First-principles data

[r²SCAN+rVV10] Sn4Se3Te in Pm, monoclinic: volume = 28.5 Å^3/atom
[DFT-PBEsol] ZnCo2S4 in Fd-3m, cubic, +3% uniaxial strain along [001]: volume = 15.4 Å^3/atom
[DFT-PBEsol] copper gallium ditelluride in R-3m, rhombohedral: volume = 21.9 Å^3/atom
[EAM (force field)] fct iron platinum: volume = 12.8 Å^3/atom [experimental value: volume = 13.70 Å³/atom (diffraction)]
[PET-OMat-S (machine-learned potential)] CdO in F-43m: volume = 17.1 Å^3/atom [experimental value: CdO (Fm-3m): volume = 12.94 Å³/atom (diffraction)]
[DFT-PBEsol] PdCuP in P-62m, hexagonal: volume = 13.2 Å^3/atom
[PW91] BaCaHf2O6 in I-42m, at 3 GPa: volume = 13.7 Å^3/atom
[DFT-PBE] CdZn3O4 in Cm, +1% uniaxial strain along [100]: volume = 13.5 Å^3/atom
[PET-OMAD-S+D3(BJ) (machine-learned potential)] bismuth(III) telluride in R-3m, rhombohedral: volume = 31.5 Å^3/atom [experimental value: volume = 33.95 Å³/atom (diffraction)]
[DFT-PBEsol] Fe2RhPtB4 in Pm: volume = 8.9 Å^3/atom
[DFT-PBE] GeSi4C4Sn in Imm2, orthorhombic: volume = 13.1 Å^3/atom
[PET-OMat-S (machine-learned potential)] rutile molybdenum(IV) oxide in P42/mnm, tetragonal, at 5 GPa, started as Pnnm: volume = 11.7 Å^3/atom [experimental value: MoO2 (P42/mnm) at ambient pressure: volume = 11.02 Å³/atom (diffraction)]
[MACE-MPA-0 (machine-learned potential)] LaScAl2O6 in Imm2, at 4.5 GPa: volume = 10.3 Å^3/atom
[PET-MAD-S 1.6 (machine-learned potential)] Au2PbP2 in Cmcm: volume = 21.2 Å^3/atom [experimental value: volume = 20.64 Å³/atom (diffraction)]
[DFT (LDA)] wurtzite HgTe in P63mc, -1.5% biaxial strain in the (11-20) plane: volume = 33.2 Å^3/atom [experimental value: unstrained HgTe (F-43m): volume = 34.01 Å³/atom (diffraction)]
[PET-MAD-S 1.6 (machine-learned potential)] ScAlN2 in R-3m: volume = 9.7 Å^3/atom
[GFN1-xTB (tight binding)] zinc-blende SiGe: volume = 23.1 Å^3/atom
[vdW-DF-cx] dhcp gold: volume = 17.2 Å^3/atom [experimental value: Au (Fm-3m): volume = 16.96 Å³/atom (diffraction)]
[PET-MAD-S 1.6 (machine-learned potential)] AuGa2 in Fm-3m, cubic: volume = 18.8 Å^3/atom [experimental value: volume = 18.57 Å³/atom (diffraction)]
[SevenNet-l3i5 (machine-learned potential)] SmCo2Al3 in P6/mmm, +1.5% biaxial strain in the (0001) plane: volume = 16.4 Å^3/atom
[DFT-PBE] InAlP2 in Ima2, orthorhombic: volume = 23.5 Å^3/atom
[DFT-r2SCAN] NbRuCuAl in Pmmm, orthorhombic, +1.6% biaxial strain in the (001) plane: volume = 14.8 Å^3/atom
[DFT (LDA)] nickel(II) selenide in Fm-3m, cubic: volume = 14.3 Å^3/atom [experimental value: NiSe (P63/mmc): volume = 15.55 Å³/atom (diffraction)]
[DFT (LDA)] MgZnO2 in P3m1, trigonal, P3m1 order with 50% unlike pairs: volume = 11.6 Å^3/atom